Simulation summary

According to r2SCAN, LaCsP$_4$O$_{12}$ in No. 4 has an E$_{coh}$ of 5.57 eV atom⁻¹. Experiment gives AlSb (F-43m) a band gap of 1.6 eV (zincblende, 0 K). At the r²SCANh level, AlSb (geometry optimized at the r²SCAN+rVV10 level) shows a calculated E$_g$ of 1.9 eV. Measurements on Al2O3 (R-3c) find a C33 of 501 GPa (trigonal), a C44 of 147.4 GPa (single crystal, 300 K) and a C66 of 167 GPa (trigonal, single crystal). At the r²SCANh level, alpha-Al$_2$O$_3$ shows an elastic tensor component C$_{33}$ of 517 GPa, an elastic tensor component C$_{44}$ of 154 GPa and an elastic tensor component C$_{66}$ of 172 GPa. When CuAg3S2 (I41/amd) is measured, the volume is 18.41 Å³/atom (diffraction). At the r²SCAN-L level, jalpaite CuAg$_3$S$_2$ shows a mean atomic volume of 19 A^3/atom. According to PBE, hexagonal CrH has a spin moment per Cr atom of 0.00 μ_B. Experimentally, TiCl2 (P-3m1) has a = 3.561, c = 5.875 Å. At the rVV10 level, CdI2-type TiCl$_2$ shows an a-axis lattice constant of 3.465 Å and a lattice constant c of 6.046 Å. At the HSE06 level, MoSi2-type CuHf$_2$ in No. 139 shows an E$_f$ of -0.1 eV atom⁻¹. In experiments on AlCuSe2 (I-42d), a = 5.607 Å. According to RPBE, chalcopyrite AlCuSe$_2$ has an a-axis lattice constant of 5.719 Å and a lattice constant c of 11.246 Å. Experimentally, Cu2CeSi2 (I4/mmm) has a bulk modulus of 125 GPa. According to r²SCAN+D4, Cu$_2$CeSi$_2$ in No. 139 has a bulk modulus B$_0$ of 117 GPa. When Mg3Sb2 (P-3m1) is measured, the formation enthalpy is -71.7 kcal/mol, or -0.622 eV/atom (298 K). According to PBE, anti-La2O3-type Mg$_3$Sb$_2$ has an E$_f$ of -0.4 eV atom⁻¹. Experiment gives SnSe (Pnma) a shear modulus of 9.7 GPa (ultrasonic pulse echo), a Young's modulus of 39 GPa (α) and a Poisson's ratio of 0.22 (α). According to optB88-vdW, alpha-SnSe in Pnma has a shear modulus of a randomly oriented polycrystal of 16.6 GPa, a Young's modulus of a randomly oriented polycrystal of 41.5 GPa, an isotropic Poisson's ratio of 0.253, an elastic tensor component C$_{11}$ of 52.6 GPa, an elastic tensor component C$_{12}$ of 9.9 GPa and an elastic tensor component C$_{13}$ of 13.6 GPa. Experimentally, Si (Fd-3m) has a highest zone-centre phonon of 520 cm⁻¹ (diamond cubic, single crystal, micro-Raman). At the SCAN level, Si (remark: without LO-TO splitting) shows a maximum zone-center phonon frequency (no LO-TO splitting) of 523 cm⁻¹. At the CAM-B3LYP level, Pb3O4 in P42/mbc (on the r2SCAN structure) shows a calculated E$_g$^dir of 4.82 eV. When NaBrO3 (P213) is measured, the Debye temperature is 247 K. According to HSEsol, sodium bromate in P213, no. 198 has a θ$_{Debye}$ of 319 K. In the lab, Na2SiO3 (Cmc21) shows a formation enthalpy of -1554.9 kJ/mol (298 K). At the r2SCAN level, Na2SiO3 in Cmc21 shows an E$_f$ of -2.6 eV atom⁻¹. According to HSE06+D3, Cs$_2$W$_3$O$_{12}$Te in No. 173 has an ε$_s$ of 20.